Simulation summary

When CdMg2Cl6 (P-31m) is calculated with PBEsol+D3(BJ) (remark: doubtful), the hole effective mass m_h* harmonically averaged over directions is 1.565 m_0.
When the (100) surface of VSnO4 (Cmmm) (6.5 Å film) is calculated with vdW-DF-C09, the E_vac − E_VBM is 6.55 eV.
We ran DFT (PBEsol) on ScCu3In2O6 (C2/m) and found that its electron band mass is 0.63 m_0.
When a (11-20) slab of SnGeSTe (R3m) (6.2 Å thick film) is calculated with PET-MAD-S 1.6 (machine-learned potential), the surface energy γ is 0.41 J/m^2.
We ran DFT (PBE) on the point defect B_Si in zinc silicon nitride (ZnSiN2) (R3m) (25% B doping) (remark: doubtful) and found that its net magnetic moment of the simulation cell (spin only) is 0.166 μB and its maximum local spin moment is 0.021 μB.
When Ga4Ca (C2/m) is calculated with MACE-MPA-0 (machine-learned potential), the volume is 20.5 Å³/atom.
When GaAl3In2N6 (P1) is calculated with DFT (PBEsol), the ⟨ε_∞⟩ is 5.764 and the direction-averaged n(0) is 2.401.
We ran DFT (PBE) on rock salt scandium nitride and found that its cell length a is 4.506 Å, its crystallographic density D_x is 4.280 g cm⁻³, its average nearest-neighbor distance is 2.253 Å and its mean separation ⟨d⟩ between scandium and its 6 closest neighbors is 2.253 Å. In the lab, ScN (Fm-3m) shows a = 4.501 Å (rock-salt, relaxed) and a density of 4.21 g/cm³ (cubic, theoretical (fully dense) density).
We ran r2SCAN+D3(BJ) on a sheet of Ga2TeSe (R3m) (3 layers thick) (remark: doubtful) and found that its E_vac − E_VBM is 5.69 eV.
When the (0001) surface of ilmenite-type ZnSnO3 (R-3) (4.8 Å film) is calculated with PBE+D3(BJ), the EA is 4.51 eV.
We ran DFT (r2SCAN) on a neutral Al vacancy (site 1 of 3) in Na7Al3O8 (P-1) (36-atom cell, from the pure elements) and found that its defect formation energy is 12.33 eV.
When a (111) slab of AlPt3 (Pm-3m) (8.9 Å thick film) is calculated with DFT (PBE) (remark: doubtful: it includes the strain energy of another functional's geometry), the surface energy γ is 1.75 J/m^2.
When InAlSc4N6 (Cmmm) is calculated with DFT (r2SCAN), the incompressibility is 211 GPa.
When a (11-20) slab of CuCo (R-3m) (7.4 Å thick film) is calculated with DFT (PBEsol), the surface energy γ is 2.33 J/m^2.
When NiPt3Si4 (Pm) is calculated with PET-OMat-S (machine-learned potential), the VRH shear modulus G is 64.29 GPa, the isotropic Young's modulus in the Voigt–Reuss–Hill (VRH) scheme is 171.3 GPa and the ν (Hill average) is 0.332.
We ran LAK on NbHf3N4 (Pm-3m) and found that its D(E) averaged from about 0.4 eV below to about 0.4 eV above E_F is 0.377 states/eV per atom.
We ran MS2 on the point defect Ti_Ta (site 2 of 2) in Ta2LuYO8 (P2) (1 out of 4) and found that its net magnetic moment of the simulation cell (spin only) is 1 μB and its maximum local spin moment is 0.160 μB.
We ran DFT (r2SCAN) on a sheet of Sn2Ta2Se5S3 (remark: doubtful) and found that its workfunction is 5.31 eV.
We ran rVV10 on Sn substituting for Sc in Ge2Sc2Te5 (P-3m1) (1 in 8) and found that its substitution energy is 2.34 eV.
We ran DFT (PBE) on the (001) surface of Cr3S4-type FeTi2S4 (C2/m) (15.8 Å film) and found that its magnetic moment is 0.35 Bohr magnetons per atom.
When the point defect Cl_S (site 2 of 3) in a sheet of MoW2S3Se3 (1 out of 9) is calculated with DFT (PBEsol), the net magnetic moment of the simulation cell (spin only) is 1 μB and the maximum local spin moment is 0.320 μB.
We ran TPSS on cubic lutetium dihydride and found that its D(E) averaged from about 0.4 eV below to about 0.4 eV above E_F is 0.191 states/eV per atom.
We ran HSE06@PBE on a (001) slab of GeSnO4 (P2_1/c) (5.1 Å thick film) and found that its theoretical VBM–CBM gap is 2.65 eV.
We ran r2SCAN+D4 on a sheet of brucite MgH2O2 (P-3m1) (3 layers) and found that its theoretical lowest direct bandgap is 4.172 eV.
When a (010) slab of gamma-tellurium dioxide (7.7 Å thick film) is calculated with HSE03, the theoretical VBM–CBM gap is 3.97 eV. When bulk TeO2 (α, P41212) is measured, the optical gap is 3.75 eV.
When a (11-20) slab of Zn3S2Se (P3m1) (3.9 Å thick film) is calculated with PBE+D3(BJ), the EA is 3.20 eV.
When GaInNAs (P3m1) is calculated with DFT (PBE), the D(E) averaged from about 0.4 eV below to about 0.4 eV above E_F is 0.289 states/eV per atom.
We ran DFT (LDA) on a sheet of beta-indium monoselenide (1-layer-thick film) and found that its EA is 4.77 eV. In the lab, InSe (layered, R3m) shows an electron affinity of 4.45 eV (few layers).
We ran HSE06+D3(BJ) on the point defect Cl_Se (site 3 of 3) in Sn2SSe3 (P-3m1) (5.56% Cl doping) and found that its theoretical widest gap in the density of states around E_F is 0.788 eV and its theoretical ε(lowest unoccupied) − ε(highest occupied) is 0.000 eV.
When simple cubic Ge (Pm-3m) is calculated with DFT (r2SCAN), the D(E) averaged from about 0.4 eV below to about 0.4 eV above E_F is 0.475 states/eV per atom.
When the point defect Bi_Te (site 1 of 4) in Mo3WSe4Te4 (P3m1) (1 out of 12) is calculated with optB88-vdW (remark: doubtful: it includes the strain energy of another functional's geometry), the substitution energy is 1.27 eV.
When the (10-10) surface of NiAs-type VP (P63/mmc) (8.0 Å film) is calculated with WC (remark: doubtful: it includes the strain energy of another functional's geometry), the surface energy γ is 1.85 J/m^2.